First-principles data

Calculations on CuGaC4N4 (space group P-43m) with vdW-DF-cx (remark: doubtful: it includes the strain energy of another functional's geometry) yield a formation energy of 0.5 eV/atom.
Calculations on InPSnS (space group R3m) with r²SCAN yield a formation energy of -0.2 eV/atom.
Calculations on KSc2FeO6 (space group R-3) with GGA-PBEsol yield a formation energy of -2.4 eV/atom.
With GGA-PBEsol, we obtain for Zr2AgAl2 (space group P4/mbm) a volume of 19 Å³/atom.
Calculations on tetragonal YOF (space group P4/nmm) (+4.5% shear strain between [110] and [001]) with r²SCAN yield an energy relative to the unstrained cell of 3.079 meV/atom and a shear stress of 1.636 GPa.
Calculations on BaCu2As2 (space group P4/nmm) ([001]–[100] shear strain: +2.4%) with rMS-RPBEl yield a density of states within about 0.2 eV of the Fermi level of 0.381 states/eV per atom, an energy relative to the unstrained cell of 2.120 meV/atom and a shear stress of 1.411 GPa.
With LDA, we obtain for TaTe2H (space group R3m) a shear modulus (Hill average) of 34.17 GPa, a Young's modulus (Hill average) of 82.55 GPa, an elastic constant C11 of 173.6 GPa, an elastic constant C12 of 40.37 GPa and an elastic constant C13 of 13.27 GPa.
Calculations on CaMgAu2Ga (space group I-4m2) with r²SCAN yield a theoretical band gap of 0.0 eV.
Calculations on α-Bi2SeO5 (space group Aem2) (uniaxial [001] strain of +1.6%) with r2SCAN+D3(BJ) yield a longest distance from Bi to its first shell of neighbours of 2.255 Å and a mean transverse strain of -0.475 %.
With r²SCAN, we obtain for NaBa4AgC2O10 (space group I-42m) (at 12 GPa) a mean electronic relative permittivity of 3.675, a long-wavelength refractive index (mean over directions) of 1.917 and a birefringence (extraordinary less ordinary index) of -0.057.
With GGA-PBEsol, we obtain for Ba2SrMgAg2 (space group I4/mmm) a bulk modulus of 25 GPa.
With HSE12s, we obtain for Mo3Cu (space group P2/m) a theoretical band gap of 0.0 eV.
With PET-OMAD-S (machine-learned potential), we obtain for orthorhombic indium monosulfide a shear modulus (Hill average) of 19.88 GPa, a Young's modulus (Hill average) of 49.34 GPa, a Poisson's ratio (Hill average) of 0.241, a longitudinal speed of sound in a polycrystal of 3.320 km/s, a transverse speed of sound in a polycrystal of 1.939 km/s and an elastic Debye temperature of 224.9 K.
With r²SCAN, we obtain for SrCu2O2 (space group I41/amd) (+0.8% uniaxial strain along [110]) a volume of 15 Å³/atom.
With rVV10, we obtain for AsOF (space group P21) a volume of 17 Å³/atom.
With LDA, we obtain for K2NiF4-type Rb2MgF4 (remark: without LO-TO splitting) a highest zone-center phonon frequency of 482 cm-1.
With HSE, we obtain for V4CrNi (space group P4/mmm) (remark: without LO-TO splitting) a highest zone-center phonon frequency of 332 cm-1.
With GGA-PBEsol, we obtain for MgZrCo4 (space group F-43m) a bulk modulus of 170 GPa.
With GGA-PBEsol, we obtain for B4PAsSb2 (space group Pmm2) (at 6 GPa) (remark: doubtful: the smearing may have much effect on the result) a lowest optical phonon at the zone centre (negative if imaginary) of 108.1 cm⁻¹.
With r²SCAN, we obtain for VAlC2 (space group P3m1) a resistivity from phonons at 300 K (in the basal plane) of 37.52 μΩ cm, a resistivity from phonons at 300 K (along c) of 34.88 μΩ cm, an electron-phonon coupling constant λ of 0.405 and an electrons' mean free path at 300 K of 6.275 nm.
With PET-OMat-S (machine-learned potential), we obtain for Ga4Al2Sb3As3 (space group P-4m2) a shear modulus (Hill average) of 33.21 GPa, a Young's modulus (Hill average) of 82.38 GPa, an elastic constant C11 of 103.2 GPa, an elastic constant C12 of 18.61 GPa, an elastic constant C13 of 37.13 GPa and an elastic constant C33 of 83.31 GPa.
With GGA-PBEsol, we obtain for Pd2B (space group C2/m) a formation energy of -0.2 eV/atom.
Calculations on NaAcSbH (space group P-6m2) (uniaxial [0001] strain of +2%) with HSE (remark: without LO-TO splitting) yield a highest zone-center phonon frequency of 806 cm-1.
Calculations on zirconium monotelluride (space group I41md) with HSE yield a volume of 24 Å³/atom. Measurements on ZrTe (P-6m2) find a volume of 23.68 Å³/atom (diffraction).